DFT results

CdZnS2 in P3m1, -4.5% biaxial strain in the (0001) plane by Stillinger-Weber (force field) => energy relative to the unstrained structure 40.41 meV atom⁻¹, mean in-plane stress σ∥ (positive = tensile) -6.325 GPa
Pt3Mn3SbP2 in P-6 by DFT (PBEsol) (remark: doubtful: it includes the strain energy of another functional's geometry) => formation enthalpy -0.2 eV per atom
Ta5CB4 in R-3m, at 3 GPa by DFT (PBEsol) => density of states N(E) averaged over approximately EF ± 0.2 eV 0.223 states/eV per atom
Ti4Zr5HfSi6 in Amm2, (001) biaxial strain, ε = +3% by PET-OMAD-S (machine-learned potential) => energy relative to the unstrained structure 21.45 meV atom⁻¹, mean in-plane stress σ∥ (positive = tensile) 6.469 GPa
ditungsten nitride in I4_1/amd by LDA (VWN) => density of states N(E) averaged over approximately EF ± 0.2 eV 0.584 states/eV per atom
LiPb2ReO6 in Fm-3m by DFT (r2SCAN) => volumetric mass density 9.409 g cm⁻³, mean distance to the closest neighbouring atom 2.081 Å, unit cell dimension a 7.919 Å, average distance from the Pb site to its 12 nearest neighbors 2.802 Å
Tl3SbCl6 in Fm-3m, at 1.5 gigapascals by DFT (PBE) => calculated minimum vertical band gap 1.100 eV
ReMoS2Te2 in P3m1, uniaxially strained by -1.6% along [0001] by PBE+D3(BJ) => calculated energy gap 0.0 eV
scheelite strontium tungsten oxide in I4_1/a, (001) biaxial strain, ε = -4.5% by DFT (r2SCAN) => volume 14 Å^3/atom
GeSb2Se4, two-dimensional structure, ε_biax = +1.5% in plane by DFT (r2SCAN) (remark: doubtful) => ionization potential (IP) 5.9 eV
AuInSn2 in P4mm by PET-OMAD-S (machine-learned potential) => wavenumber of the lowest-lying optical phonon at the Brillouin zone centre (negative if imaginary) 29.88 1/cm
ordered Sn0.5Ge0.25Si0.25 in P-4m2, +1% biaxial strain in (001), no Poisson relaxation by r2SCAN+rVV10 => calculated minimum vertical band gap 0.147 eV
ZrTiCa2O6 in P4/mcc by DFT (PBEsol) => formation enthalpy -3.3 eV per atom
Y2MgTe4 in P-6m2, (0001) biaxial strain, ε = +1% by DFT (PBE) => (0001) out-of-plane strain -0.549 %
Ga2InAs2Sb in Imm2 by PET-OMat-S (machine-learned potential) (remark: without LO-TO splitting) => highest optical phonon frequency at Γ 240 1/cm
CdY2Se4 in P3m1, P3m1 ordering, 25% unlike pairs by DFT (r2SCAN) (remark: doubtful: it includes the strain energy of another functional's geometry) => formation enthalpy -1.4 eV per atom
ordered ZnSe0.5Te0.5 in P3m1 by Stillinger-Weber (force field) => volume 26 Å^3/atom
hcp palladium in P6_3/mmc by DFT (PBE) => wavenumber of the lowest-lying optical phonon at the Brillouin zone centre (negative if imaginary) 68.42 1/cm
ordered Mg0.25Zn0.75O in P3m1, at 3 gigapascals by DFT (PBEsol) => relative volume variation -2.037 %
2H-tungsten(IV) telluride, uniaxially strained by -0.75% along [1-100] by GW (G0W0@LDA) => calculated energy gap 1.1 eV [experiment: WTe2 (1T'): band gap 0.06 eV (monolayer, film, epitaxial, approximate, spin-orbit gap, STS and ARPES)]
rutile-type calcium dichloride by DFT (r2SCAN) => calculated energy gap 5.9 eV [experiment: CaCl2 (Pnnm): band gap 10.5 eV (single crystal, XPS and quantum yield)]
ZnLi in Cmmm by MACE-MPA-0 (machine-learned potential) => volume 15 Å^3/atom [experiment: ZnLi (Fd-3m): volume 15.14 Å³/atom (diffraction)]
trizinc tellurate in R3, (0001) biaxial strain, ε = -3.6% by DFT (PBEsol) => volume 10 Å^3/atom [experiment: unstrained Zn3TeO6 (C2/c): volume 11.32 Å³/atom (293 K, diffraction)]
La2ScAlO6 in P4/mmm by DFT (PBE) (remark: without LO-TO splitting) => highest optical phonon frequency at Γ 721 1/cm